Simulation summary

Q: What does PBEsol+D3 give for Se3S5 [P1]?
A: The conduction-band effective mass is 0.26 m₀.

Q: What does HISS give for a (001) slab of orthorhombic MoSi2 [Pnma] (16.7 Å film) (remark: doubtful: it includes the strain energy of another functional's geometry)?
A: The specific surface energy is 3.04 J/m^2.

Task: estimate the DFT-HSE06 result for tetragonal Cd3Mg2S2Te3 [I-4m2].
Answer: mass per unit volume 4.544 g/cm³, avg. NN distance rNN 2.680 Å and mean separation ⟨d⟩ between sulfur and its 4 closest neighbors 2.591 Å

Task: estimate the DFT-r2SCAN result for neutral oxygen in an interstitial position in tetragonal NiPd2Sc3 [P4/mmm] (24-atom cell, from the pure elements).
Answer: defect formation enthalpy ΔHf -3.26 eV

Q: What does DFT-r2SCAN give for a (110) slab of cubic AlAu2Zr [Fm-3m] (4.6 Å film)?
A: The theoretical electronic band gap is 0.00 eV.

Q: What does r2SCAN+D3(BJ) give for orthorhombic Zr3GeO [Cmcm]?
A: The theoretical electronic band gap is 0.00 eV.

Task: estimate the HISS result for neutral interstitial titanium in orthorhombic Ti2PbCaO6 [Amm2] (40-atom cell) (remark: doubtful).
Answer: net spin magnetization integrated over the cell 0.000 μ_B

Task: estimate the DFT-r2SCAN result for a gallium-for-boron substitution in monoclinic Zn2Ni3B [C2/m] (1 in 6).
Answer: cell parameter a 16.92 Å, unit-cell edge length b 2.635 Å, c-axis lattice parameter 6.165 Å, mean dopant–neighbour distance over the 7 closest atoms 2.282 Å and relative change in volume per atom 2.855 %

Q: What does DFT-PBEsol give for monoclinic In2CaSr2As4 [C2/m]?
A: The lowest q = 0 optical phonon frequency ν_opt (minus sign if imaginary) is 41.96 cm^-1.

Q: What does DFT-HSE06 give for a (11-20) slab of rhombohedral AgMgCl3 [R-3] (6.5 Å film)?
A: The theoretical lowest direct bandgap is 4.655 eV.

Task: estimate the DFT (LDA) result for a (0001) slab of trigonal CrMo2 [P-3m1] (10.6 Å film).
Answer: work function 3.79 eV

Q: What does DFT-HSE06 give for a sodium-for-tungsten substitution in orthorhombic WP2 [Cmc21] (1 in 12)?
A: The density of states within about 0.4 eV of the Fermi energy is 0.143 states/eV per atom.

Q: What does DFT-HSE06 give for M-type TaLuO4?
A: The mean separation ⟨d⟩ between tantalum and its 4 closest neighbors is 1.903 Å.

Task: estimate the PET-OMAD-S (machine-learned potential) result for neutral helium in an interstitial position in cubic RuCr2 [Fd-3m] (24-atom cell, Ru-rich).
Answer: defect formation enthalpy ΔHf 5.01 eV

Task: estimate the SevenNet-0 (machine-learned potential) result for hexagonal AgGdGe [P-62m].
Answer: heat of formation -0.67 eV per atom

Q: What does PET-OMAD-S+D3(BJ) (machine-learned potential) give for rhombohedral Bi2S2Te [R3m] (remark: without LO-TO splitting)?
A: The highest-frequency Γ mode without LO–TO splitting is 243 cm^-1.

Task: estimate the DFT-r2SCAN result for a calcium-for-potassium substitution in monoclinic Bi2CuKS4 [P21] (1 in 4).
Answer: cell parameter a 4.117 Å, unit-cell edge length b 14.10 Å, c-axis lattice parameter 7.007 Å, mean dopant–neighbour distance over the 8 closest atoms 3.117 Å and relative change in volume per atom -2.303 %

Task: estimate the DFT-r2SCAN result for a cobalt-for-nickel substitution (site 1 of 3) in tetragonal Ni6Fe5Mn [P4/mmm] (16.7% Co).
Answer: density of states within about 0.4 eV of the Fermi energy 0.671 states/eV per atom, near-EF spin polarization -58.61 %, net spin magnetization integrated over the cell 24.16 μ_B and highest spin moment of any atom 3.725 μ_B

Task: estimate the DFT-r2SCAN result for a (11-20) slab of trigonal TaHf2C2N [P3m1] (9.6 Å film).
Answer: avg. NN distance rNN 2.161 Å, separation of the film's two opposite outermost atomic planes 8.063 Å and minimum atomic pair distance r_min 2.054 Å

Task: estimate the DFT-r2SCAN result for P substituting for As (next to 1 As and 3 Pd) in IrPd3As8 [R-3] (1 in 16).
Answer: energy of substitution -0.02 eV

Q: What does Stillinger-Weber (force field) give for monoclinic Zn4Hg2Cd2SeS7 [Pm]?
A: The aggregate shear-wave velocity VS is 2.429 km s⁻¹ and the elastic-constant Debye temperature TD is 286.1 K.

Q: What does DFT-r2SCAN give for a neutral Ba vacancy in BaAg2Al2 [I4/mmm] (25-atom cell, from the pure elements)?
A: The defect formation enthalpy ΔHf is 3.43 eV.

Q: What does DFT-HSE06 give for an indium-for-tungsten substitution in hexagonal WC (1 in 18)?
A: The density of states within about 0.4 eV of the Fermi energy is 0.138 states/eV per atom.

Task: estimate the DFT-HSE06 result for a (010) slab of monoclinic Zr2MnIn2S6 [C2/m] (5.4 Å film) (remark: not the ground state).
Answer: electron affinity χ 4.40 eV

Q: What does r2SCAN+D3(BJ) give for triclinic Nb4Ni2S8Te3Se [P1]?
A: The mean separation ⟨d⟩ between tellurium and its 3 closest neighbors is 2.709 Å.

Q: What does DFT-HSE06 give for a (0001) slab of CuPd3 (about 9 Å thick, with Mn for the outermost Cu) (remark: doubtful)?
A: The work function is 4.73 eV.

Q: What does PET-OMat-S (machine-learned potential) give for a neutral vacancy on the beryllium sublattice in rhombohedral Cd3BeS2Te2 [R3m] (32-atom cell, from the pure elements)?
A: The defect formation enthalpy ΔHf is 2.23 eV.

Task: estimate the DFT (LDA) result for a palladium-for-silicon substitution in tetragonal Hf3Si2 [P4/mbm] (12.5% Pd).
Answer: density of states within about 0.4 eV of the Fermi energy 0.759 states/eV per atom

Q: What does DFT-PBEsol give for Cd5Se4Te [I-4]?
A: The mean atomic volume is 29.2 Å3/atom.

Task: estimate the r2SCAN+SOC result for a (100) slab of tetragonal LaSrSi4 [I-4m2] (8.7 Å film).
Answer: density of states within about 0.2 eV of the Fermi energy 0.445 states/eV per atom

Q: What does DFT-r2SCAN give for a (11-20) slab of rhombohedral SnSrO3 [R-3c] (5.8 Å film)?
A: The IP is 5.80 eV.
In experiments on SnSrO3 (Pnma), the ionisation energy is 8.024 eV (film, 11 nm, in situ UPS).

Task: estimate the DFT-PBEsol result for a neutral vacancy on the palladium sublattice in rhombohedral PdTa2C [R-3m] (28-atom cell, from the pure elements).
Answer: defect formation enthalpy ΔHf 2.76 eV